Task: estimate the DFT-PBEsol result for cubic Fe4 Ti1 Zn1 in F-43m, No. 216 (under biaxial strain of +1.6% in the (110) plane) (remark: doubtful).
Answer: average volume per atom 12.2 A^3/atom

Q: What does PET-OMat-S (machine-learned potential) give for MnP-type PdSi in Pnma, No. 62 (at a pressure of 1.5 GPa)?
A: The average volume per atom is 14.9 A^3/atom.
In experiments on PdSi (Pnma) at ambient pressure, the volume is 14.51 Å³/atom (diffraction).

Q: What does DFT-HSE06 give for rhombohedral ordered In0.2Al0.8P0.8Sb0.2 in R3m, No. 160 (under biaxial strain of +3% in the (0001) plane)?
A: The average volume per atom is 24.1 A^3/atom.

Q: What does r²SCAN+rVV10 give for cubic Au1 Ni3 O1 in Pm-3m, No. 221?
A: The average volume per atom is 11.2 A^3/atom.

Q: What does PET-OMat-S (machine-learned potential) give for hexagonal Ge2 Mg4 Pd1 Pt1 in P-6m2, No. 187?
A: The average volume per atom is 18.1 A^3/atom.

Task: estimate the SevenNet-l3i5 (machine-learned potential) result for tetragonal Cr1 Ni1 Pt2 in I-4m2, No. 119.
Answer: average volume per atom 13.8 A^3/atom

Task: estimate the DFT-r2SCAN result for rhombohedral Li3 Pd8 Pt1 in R-3m, No. 166.
Answer: average volume per atom 16.8 A^3/atom

Task: estimate the MACE-MPA-0 (machine-learned potential) result for Sc4GeTe3 in Cmmm (Cmmm order).
Answer: average volume per atom 24.7 A^3/atom

Task: estimate the PET-MAD-S 1.6 (machine-learned potential) result for trigonal As1 Ga3 P1 Sb1 in P3m1, No. 156 (-2% [0001] uniaxial strain).
Answer: average volume per atom 23.6 A^3/atom

Task: estimate the optB86b-vdW result for Au2NiIn in I4/mmm.
Answer: average volume per atom 16.5 A^3/atom

Task: estimate the GFN1-xTB (tight binding) result for monoclinic O8 Sn1 Ti3 in P2, No. 3.
Answer: average volume per atom 9.0 A^3/atom

Task: estimate the DFT-HSE06 result for orthorhombic ordered MgSe0.125Te0.875 in Fmm2, No. 42 (under biaxial strain of +1.5% in the (100) plane).
Answer: average volume per atom 33.2 A^3/atom